Simulation summary

| Crystal | Space group | Case | experiment | Theory | Theoretical band gap Eg [eV] |
|---|---|---|---|---|---|
| Mn4Rh3AuSb4 | P-43m | - | - | DFT (LDA) | 0.00 |
| MoCoNi2 | I4/mmm | - | - | mBEEF | 0.00 |
| Sc2MoMn | P4mm | (110) surface, 8.5 Å film | - | HISS | 0.00 |
| Ba6Mg5Ag (100) surface | Cmmm | 9.0 Å film | - | N12 | 0.00 |
| Au3Ag2In (001) surface | P2/m | 6.4 Å film | - | TM | 0.00 |
| FeCo3Ni2 | P3m1 | - | - | DFT-HSE06 | 0.00 |
| ordered Rb0.8K0.2F (100) surface | I4/mmm | 3.9 Å film | - | HISS+SOC | 7.19 |
| MgPd2As (001) surface | Pnma | 11.2 Å film | - | HSEsol | 0.00 |
| Ba2ThS6 | P42/nmc | - | band gap 2.46 eV (optical measurement) | DFT-HSE06 | 2.35 |
| W2O3IBr3 | Cm | - | - | TM | 0.00 |
| La3RhAg2In3 | P-62m | - | - | DFT-HSE06 | 0.00 |
| Pt3TeS2Se3 | Cm | sheet, 2 layers | - | HSE12 | 1.26 |